{"compound": "LaThP2", "space_group": "R-3m", "method": "r2SCAN, from the Fermi surface", "directionally averaged Drude plasma energy [eV]": 4.27}
{"compound": "Li2FeTeO6", "space_group": "P-1", "method": "r2SCAN+U", "net spin moment [μB/atom]": 0.00}
{"compound": "Lu3ThSn2C2", "space_group": "P3m1", "method": "PBEsol, Reuss's bound at 300 K", "PBEsol Reuss bulk modulus K_R at 300 K [GPa]": 85.6}
{"compound": "Zn2Si2O3(BO3)2", "space_group": "P-4", "method": "r2SCAN+rVV10", "atomic volume [Å3/atom]": 13.5}
{"compound": "Na5PS4Cl2", "space_group": "Amm2", "method": "r2SCAN+rVV10", "computed direct band gap [eV]": 3.08}
{"compound": "AcWN3", "space_group": "R3c", "method": "at 0 K, r2SCAN", "max. clamped EO coefficient r_ij [pm/V]": 20.27, "maximum clamped electro-optic figure of merit n³r [pm/V]": 638.9, "maximum clamped electro-optic figure of merit n³r/ε (ε along the field) [pm/V]": 16.19}
{"compound": "LiYPb", "space_group": "Pnma", "method": "r²SCAN", "net spin moment [μB/atom]": 0.00}
{"compound": "ThBiPo", "space_group": "I4/mmm", "method": "r2SCAN+rVV10", "net spin moment [μB/atom]": 0.00}
{"compound": "Cs2TlYCl6", "space_group": "Fm-3m", "method": "r2SCAN+rVV10", "net spin moment [μB/atom]": 0.00}
{"compound": "La2BrF7", "space_group": "Cm", "method": "r2SCAN+rVV10", "computed electronic band gap [eV]": 3.50}
{"compound": "SrZn(SeCN)4", "space_group": "I-4c2", "method": "r²SCAN", "crystal density [g/cm3]": 2.86, "cohesive energy (E_coh) [eV atom⁻¹]": 4.57}
{"compound": "K2Ge3O7", "space_group": "P4_2/mnm", "method": "the Bethe-Salpeter equation (on r2SCAN's bands, from G0W0's gap)", "computed first bright exciton energy (based on the G0W0 gap) [eV]": 4.86}
{"compound": "K4CdSb2", "space_group": "R-3m", "method": "r2SCAN+rVV10", "atomic volume [Å3/atom]": 43.9}
{"compound": "Cu3AsSe4", "space_group": "I-42m", "method": "linear response in PBEsol", "electron-phonon interaction constant λ": 0.29}
{"compound": "Tl2PtSiS4", "space_group": "I4/mcm", "method": "HSE06", "computed electronic band gap [eV]": 0.83}
{"compound": "LuBO3 (lutetium borate)", "space_group": "P6_322", "method": "r²SCAN", "crystal density [g/cm3]": 6.83, "E_hull (compound itself excluded from the hull) [meV atom⁻¹]": 34, "cohesive energy (E_coh) [eV atom⁻¹]": 7.11, "experimental value": "LuBO3 (phase not stated): density = 6.9 g/cm³"}
{"compound": "HfTaTe6", "space_group": "Pm", "method": "r2SCAN+rVV10, from the Fermi surface", "directionally averaged Drude plasma energy [eV]": 4.24}
{"compound": "BaSi2Se5", "space_group": "Pnma", "method": "r2SCAN+rVV10", "formation energy from the elements [eV atom⁻¹]": -0.99}
{"compound": "BiTe3", "space_group": "R-3m", "system": "element: Te", "method": "r²SCAN", "mean Te 3d5/2 core-level shift due to screening [eV]": 0.21}
{"compound": "Rb4O(CN2)", "space_group": "C2/m", "method": "r2SCAN+rVV10", "net spin moment [μB/atom]": 0.00}
{"compound": "TiCu4Ag", "space_group": "F-43m", "method": "anisotropic Eliashberg theory in PBEsol", "superconducting transition temperature from anisotropic Eliashberg theory [K]": 4.3}
{"compound": "ordered GeI0.5Cl3.5", "space_group": "Cm", "method": "an optimally tuned hybrid with spin-orbit coupling", "computed electronic band gap [eV]": 5.61}
{"compound": "ScOF (scandium oxyfluoride)", "space_group": "R-3m", "method": "r²SCAN", "computed direct band gap [eV]": 4.95}
{"compound": "Ge3P2", "space_group": "Imma", "method": "r²SCAN", "atomic volume [Å3/atom]": 24.9}
{"compound": "K2TiF6 (potassium fluorotitanate)", "space_group": "P-3m1", "method": "r2SCAN+rVV10", "atomic volume [Å3/atom]": 13.9, "experimental value": "volume = 14.63 Å³/atom (diffraction)"}
{"compound": "GeAsSe", "space_group": "C2/m", "method": "r2SCAN+rVV10", "net spin moment [μB/atom]": 0.00}
{"compound": "Rb2HgF4", "space_group": "I4/mmm", "method": "r²SCAN", "net spin moment [μB/atom]": 0.00}
{"compound": "SrPtP", "space_group": "P-6m2", "method": "optB86b-vdW", "crystal density [g/cm3]": 7.95, "E_hull (compound itself excluded from the hull) [meV atom⁻¹]": 14, "electronic DOS g(E_F) [per eV per atom]": 0.44}
{"compound": "TlSbO3", "space_group": "Fd-3m", "method": "G0W0 from r2SCAN (with r2SCAN's spin-orbit coupling added)", "computed lowest direct G₀W₀ quasiparticle gap including SOC [eV]": 1.92, "computed minimum direct gap minus fundamental gap from G0W0 with spin-orbit coupling [eV]": 0.65}
{"compound": "ordered Hf0.5Zr0.5RuH3", "space_group": "Amm2", "method": "r²SCAN", "highest Γ-point phonon frequency without LO–TO splitting [cm-1]": 1761, "min. optical phonon freq. [cm-1]": 99, "vibrational frequency of hydrogen moving in phase with its own copies [cm-1]": 1143}
{"compound": "Hg3In", "space_group": "Pm-3m", "method": "anisotropic Eliashberg theory in PBEsol", "superconducting transition temperature from anisotropic Eliashberg theory [K]": 2.4}
{"compound": "ordered Cd0.5Zn0.5Se2C2N2", "space_group": "P2_1", "method": "r²SCAN", "atomic volume [Å3/atom]": 24.8, "experimental value": "Cd0.5Zn0.5Se2C2N2 (I-4): volume = 21.24 Å³/atom (291 K, diffraction)"}